* HfSiO4 (No. 141), temperature: 300: DFT (r2SCAN) phonon thermal conductivity along the c axis at 300 K from r2SCAN Boltzmann transport calculations 22.22 W/(m K), phonon thermal conductivity divided by linear expansion coefficient at 300 K from r2SCAN 7.24 MW/m; vs observed: thermal conductivity 11 W/(m K) (polycrystal, 295 K)
* ZnGeN2 (No. 122), temperature: 300: DFT (r2SCAN) phonon thermal conductivity along the c axis at 300 K from r2SCAN Boltzmann transport calculations 69.38 W/(m K)
* MgSb2O4 (P42/mbc), temperature: 300: DFT (r2SCAN) phonon thermal conductivity along the c axis at 300 K from r2SCAN Boltzmann transport calculations 6.43 W/(m K)
* monoclinic GaAlO3 (No. 12), temperature: 300, grain: 20: DFT (r2SCAN) phonon thermal conductivity along the c axis at 300 K from r2SCAN Boltzmann transport calculations 22.99 W/(m K)
* Cs5GeSb2As (No. 62), temperature: 300: DFT (r2SCAN) phonon thermal conductivity along the c axis at 300 K from r2SCAN Boltzmann transport calculations 0.15 W/(m K)
* Be2PN3 (No. 36), temperature: 300: DFT (r2SCAN) phonon thermal conductivity along the c axis at 300 K from r2SCAN Boltzmann transport calculations 134.28 W/(m K)
* Hg2Cd2GeS6 (Cc), temperature: 300: r²SCAN+rVV10 phonon thermal conductivity along the c axis at 300 K from r2SCAN Boltzmann transport calculations 0.65 W/(m K)
* 2H-LiTaSe2, temperature: 300: r²SCAN+rVV10 phonon thermal conductivity along the c axis at 300 K from r2SCAN Boltzmann transport calculations 3.56 W/(m K)